According to DFT-r2SCAN, Sr<sub>2</sub>PbTi<sub>3</sub>O<sub>9</sub> (P4/mmm) ((001) plane strained biaxially by +1%) (remark: doubtful: the result may have an error that comes from the set-up or the analysis) has a harmonic average of the effective mass of holes over crystal directions of 1.419 m_e. According to DFT-PBEsol, α-quartz SiO<sub>2</sub> (P3<sub>2</sub>21) (+1% strain applied along the [11-20] axis) (remark: doubtful) has a harmonic average of the effective mass of holes over crystal directions of 3.362 m_e. At the DFT-PBEsol level, YTaO4 (P21) (+0.8% biaxial strain in the (001) plane) shows a harmonic average of the effective mass of holes over crystal directions of 2.027 m_e, an energy relative to the unstrained structure of 1.528 meV per atom and an average in-plane stress (tensile positive) of 2.832 GPa. According to DFT-r2SCAN, In3GaN4 (P3m1) (remark: doubtful: the gap is so narrow that the bands may be inverted) has a harmonic average of the effective mass of holes over crystal directions of 0.116 m_e. At the mBJ level, ordered In<sub>0.2</sub>Al<sub>0.8</sub>N (R-3m) ((0001) in-plane biaxial strain of -2.25%, no out-of-plane cell relaxation) shows a harmonic average of the effective mass of holes over crystal directions of 0.712 m_e. According to DFT (LDA), rhombohedral BiAlO3 (R3c) (-2.25% biaxial strain in the (0001) plane) has a harmonic average of the effective mass of holes over crystal directions of 1.980 m_e. At the LAK level, ordered Ti<sub>0.5</sub>Zr<sub>0.5</sub>O<sub>2</sub> (R-3m) (under 5 GPa) shows a harmonic average of the effective mass of holes over crystal directions of 0.738 m_e. According to DFT-PBEsol, Zn<sub>4</sub>GeSiO<sub>8</sub> (I-4) (+1.5% strain applied along the [100] axis) (remark: doubtful) has a harmonic average of the effective mass of holes over crystal directions of 3.106 m_e. At the DFT-PBE level, NaLiNb<sub>2</sub>O<sub>6</sub> (R3) (+1.5% [0001]/[11-20] shear strain) shows a harmonic average of the effective mass of holes over crystal directions of 2.756 m_e, an energy relative to the unstrained structure of 0.263 meV per atom and a tangential stress of 0.476 GPa. At the r²SCAN+D3(BJ) level, KBiSn<sub>2</sub>O<sub>6</sub> (C2/m) (remark: doubtful) shows a harmonic average of the effective mass of holes over crystal directions of 1.315 m_e. At the DFT-PBE level, Pb<sub>2</sub>ZrTiO<sub>6</sub> (P4/mmm) shows a harmonic average of the effective mass of holes over crystal directions of 0.446 m_e. At the r²SCAN+D3(BJ) level, zinc-blende GaN (F-43m) (+0.75% strain applied along the [001] axis) shows a harmonic average of the effective mass of holes over crystal directions of 0.368 m_e, an energy relative to the unstrained structure of 0.343 meV per atom and a uniaxial stress (+ tensile, − compressive) of 1.266 GPa. When unstrained GaN (hexagonal, P63mc) is measured, the hole mass is 0.6 m_e (298 K). According to DFT-PBEsol, BaAlGaO<sub>3</sub>Br<sub>2</sub> (P-62c) (remark: doubtful) has a harmonic average of the effective mass of holes over crystal directions of 0.751 m_e. According to DFT-PBEsol, In4Te5O (Cm) (remark: doubtful) has a harmonic average of the effective mass of holes over crystal directions of 0.600 m_e. According to DFT-PBE, Tl3SbTe3 (R3m) (+3% shear strain between [1-100] and [0001]) has a harmonic average of the effective mass of holes over crystal directions of 0.486 m_e, an energy relative to the unstrained structure of 0.360 meV per atom and a tangential stress of 0.108 GPa. According to DFT-PBEsol, Pb<sub>2</sub>CaI<sub>6</sub> (P3m1) has a harmonic average of the effective mass of holes over crystal directions of 1.054 m_e. According to PBE+D3(BJ), rock-salt RbCl (remark: doubtful) has a harmonic average of the effective mass of holes over crystal directions of 1.703 m_e. According to PBE+D3(BJ), W<sub>2</sub>MoS<sub>4</sub>Se<sub>2</sub> (P3m1) (-2% strain applied along the [0001] axis) has a harmonic average of the effective mass of holes over crystal directions of 0.625 m_e, an energy relative to the unstrained structure of 1.628 meV per atom and a uniaxial stress (+ tensile, − compressive) of -1.354 GPa. According to optB88-vdW, MgZnW<sub>2</sub>O<sub>8</sub> (P2) (remark: doubtful) has a harmonic average of the effective mass of holes over crystal directions of 2.286 m_e. According to rev-vdW-DF2, WMoTe4 (P-6m2) (+4.5% biaxial strain in the (0001) plane, other dimensions held) (remark: doubtful) has a harmonic average of the effective mass of holes over crystal directions of 1.095 m_e and an energy relative to the unstrained structure of 45.85 meV per atom. At the DFT (LDA) level, ScAlO<sub>3</sub> (R3c) shows a harmonic average of the effective mass of holes over crystal directions of 1.112 m_e. According to DFT-r2SCAN, MgAl<sub>2</sub>SnO<sub>6</sub> (R32) (under 4 GPa) has a harmonic average of the effective mass of holes over crystal directions of 0.759 m_e. According to MS2, BAl<sub>2</sub>NP<sub>2</sub> (P3m1) (remark: doubtful: the gap is so narrow that the bands may be inverted) has a harmonic average of the effective mass of holes over crystal directions of 0.394 m_e. At the DFT-PBE level, CaMg<sub>2</sub>Bi<sub>2</sub> (P-3m1) shows a harmonic average of the effective mass of holes over crystal directions of 0.082 m_e. As measured, CaMg2Bi2 (P-3m1) has a hole mass of 0.46 m_e (single crystal, density-of-states mass from room-temperature Seebeck and Hall data). At the DFT (LDA) level, KHF<sub>2</sub> (I4/mcm) (-0.75% strain applied along the [100] axis) (remark: doubtful) shows a harmonic average of the effective mass of holes over crystal directions of 4.461 m_e. At the DFT-PBEsol level, HfZr<sub>2</sub>TiO<sub>8</sub> (Pm) ((100) plane strained biaxially by -0.75%) (remark: doubtful) shows a harmonic average of the effective mass of holes over crystal directions of 1.461 m_e. According to DFT-PBE, RbGeBrI2 (Cm) has a harmonic average of the effective mass of holes over crystal directions of 0.336 m_e. According to DFT (LDA), Rb<sub>2</sub>GeSe<sub>3</sub> (C2/m) (-0.8% strain applied along the [001] axis) has a harmonic average of the effective mass of holes over crystal directions of 1.371 m_e. At the DFT-PBE level, K<sub>3</sub>VO<sub>4</sub> (I-42m) shows a harmonic average of the effective mass of holes over crystal directions of 5.718 m_e. At the r²SCAN+rVV10 level, La<sub>3</sub>TaO<sub>7</sub> (C222<sub>1</sub>) shows a harmonic average of the effective mass of holes over crystal directions of 1.978 m_e. According to DFT-PBEsol, Y2InGaO6 (P-6m2) (+1% biaxial strain in the (0001) plane) has a harmonic average of the effective mass of holes over crystal directions of 1.114 m_e, an energy relative to the unstrained structure of 1.649 meV per atom and an average in-plane stress (tensile positive) of 2.101 GPa. At the mBJ level, Cd<sub>3</sub>Mg<sub>4</sub>O<sub>7</sub> (Imm2) (+1% strain applied along the [010] axis) shows a harmonic average of the effective mass of holes over crystal directions of 1.857 m_e.